Computed values

| crystal | space group | method | remark | result | measured |
|---|---|---|---|---|---|
| TiSnS₂ | R3̄m, No. 166 | r²SCAN | - | crystal density 4.50 g/cm3; energy relative to the most stable decomposition products 34 meV atom⁻¹; DOS(EF) 0.58 per eV per atom | - |
| Cs₂BaCl₄ | I4̄2d, No. 122 | HSE | - | calculated Eg (direct) 6.46 eV | - |
| Zr₄NbTe₄ | I4/m, No. 87 | r²SCAN+rVV10 | - | total magnetic moment per atom 0.00 Bohr magnetons per atom | - |
| ilmenite-type MnSnO3 | R-3 | HSE | - | total magnetic moment per atom 0.00 Bohr magnetons per atom | - |
| sphalerite (zinc(II) sulfide) | - | r²SCAN | - | cell volume per atom 19.6 Å³ per atom | volume 19.78 Å³/atom (diffraction) |
| Ca3Al2O6 | I4/mmm | HSE | - | calculated band gap 4.22 eV | - |
| GeSiO₄ | I4̄, No. 82 | r²SCAN | with most of the surface rearranged | crystal elongation from the Wulff construction 1.34; flatness of the equilibrium crystal shape 1; average surface energy of the equilibrium crystal shape 1.347 J/m2; formation energy at a particle size of 5 nm -2.201 eV/atom | - |
| Ti₃SiN₂ | P6₃/mmc, No. 194 | GGA-PBEsol | - | B0 222 GPa | - |